First-principles data

r2SCAN+U+rVV10 run on Br2Cl10Fe5 (P2/m, No. 10) finished: ΔEf = -1.06 eV atom⁻¹
PBE0 run on BiF6Rb (R-3, No. 148) finished: magnetic moment = 0.00 μ_B/atom
DFT (PBE) run on NdAgAs2 (P4/nmm) finished: ρ = 7.62 g/cm³, energy above the convex hull of competing phases = 6 meV/atom, total density of states (TDOS) at EF = 0.24 per eV per atom
r2SCAN+U run on tavorite-type CoFLiO4S finished: volume expansion on Li insertion, relative to the empty host = 7.0 %, mean deinsertion voltage from the starting composition to the Li-free host = 4.84 V, avg. E_bind of Li in the lattice = 4.84 eV atom⁻¹, energy above competing phases after complete Li removal = 15 meV/atom, average voltage for complete lithium deintercalation = 4.84 V
DFT (r2SCAN) run on Ni4BeGe (P4/mmm) finished: ρ = 8.54 g/cm³, cohesive energy (E_coh) = 4.68 eV atom⁻¹, total density of states (TDOS) at EF = 0.42 per eV per atom
DFT (r2SCAN) run on Co5Na4S10 (C2/m, No. 12) finished: ρ = 3.68 g/cm³, energy above the convex hull of competing phases = 16 meV/atom, cohesive energy (E_coh) = 3.79 eV atom⁻¹, total density of states (TDOS) at EF = 0.61 per eV per atom
r2SCAN+U run on CoO3Pt (C2/m, No. 12) finished: calculated smallest valence-to-conduction band separation at the same k-point = 1.49 eV
DFT (PBE) run on AuGe3Sr (I4mm, No. 107) finished: average volume per atom = 22.4 Å3/atom
r2SCAN+rVV10 run on NSeTa (P3m1, No. 156) finished: ΔEf = -0.98 eV atom⁻¹
hybrid DFT (HSE06) run on colquiriite AlCaF6Li finished: calculated band gap Eg = 10.12 eV; vs lab value: band gap = 12.65 eV (single crystal, synchrotron VUV reflection and luminescence excitation spectra)
rev-vdW-DF2 run on Br6PtSn (R3, No. 146) finished: average volume per atom = 31.0 Å3/atom
DFT (r2SCAN) run on ThHfN2 (R-3m) finished: ρ = 12.95 g/cm³, energy above the convex hull of competing phases = 22 meV/atom, cohesive energy (E_coh) = 7.27 eV atom⁻¹, total density of states (TDOS) at EF = 0.26 per eV per atom